First-principles data

We ran PET-OMAD-S (machine-learned potential) on Mg2BePAs in P3m1 and found that its elastic constant C44 is 27.78 GPa.

When YSc2InN4 in I-4m2 (-2% equibiaxial strain in (001)) is calculated with GGA-PBE, the mean electron mass is 0.28 electron masses.

When Te4Se5 in P1 (+0.75% equibiaxial strain in (100)) is calculated with GGA-PBEsol, the volume is 27.8 Å³ per atom.

When Co3GaSnS2 in R-3m is calculated with PET-OMat-S (machine-learned potential) (remark: without LO-TO splitting), the top optical phonon is 439 cm⁻¹.

When Cs2PdF6 in Fm-3m is calculated with WC, the volume is 18.8 Å³ per atom. In experiments on Cs2PdF6 (Fm-3m), the volume is 20.25 Å³/atom (diffraction).

When Na2CaOF2 in P4/mmm (+1% biaxial strain parallel to (001), zero out-of-plane strain) is calculated with GGA-PBEsol, the static permittivity is 6.2.

We ran GGA-PBE on GeSnSTe in P4/mmm and found that its energy of formation is -0.09 eV per atom.

We ran GGA-PBEsol on Pt6SiGe2 in P-6 and found that its density of states within about 0.2 eV of the Fermi level is 0.215 states/eV per atom.

We ran r²SCAN on Ba3SrCr4O12 in Pmmm and found that its calculated gap between filled and empty bands at the mesh's k-points, which can be wider than the band gap (0 if under 0.1 eV) is 0.00 eV.

We ran r²SCAN on PbSnSe2 in R-3m (+3.6% uniaxial strain along [11-20], other dimensions held) and found that its mean distance to the nearest neighbour is 3.034 Å, its shortest distance from Sn to its first shell of neighbours is 3.018 Å and its longest distance from Sn to its first shell of neighbours is 3.076 Å.

When LaTa3O9 in C2/m is calculated with r²SCAN (remark: doubtful), the mean electron mass is 0.49 electron masses.

When CoNi3Ge2Si2 in Pm (-2.25% biaxial strain in the (001) plane) is calculated with GGA-PBE, the density of states within about 0.2 eV of the Fermi level is 0.319 states/eV per atom, the energy relative to the unstrained cell is 11.50 meV/atom and the mean in-plane stress, positive in tension is -6.417 GPa.

When HfScW2Mo2 in Imm2 is calculated with r²SCAN, the density is 11.95 g/cm³, the mean distance to the nearest neighbour is 2.823 Å, the lattice constant a is 5.330 Å, the lattice constant b is 5.388 Å, the lattice constant c is 7.581 Å and the mean distance from the Sc site to its 16 nearest neighbours is 3.177 Å.

We ran SevenNet-0 (machine-learned potential) on MnPtNi2 in Pmm2 and found that its energy of formation is -0.17 eV per atom.

We ran LDA on hexagonal Na3P in P63/mmc and found that its lowest optical phonon at the zone centre (negative if imaginary) is 84.96 cm⁻¹.

When BeCdNI in P3m1 (at a pressure of 5 GPa) is calculated with GGA-PBEsol, the calculated smallest direct gap is 0.840 eV.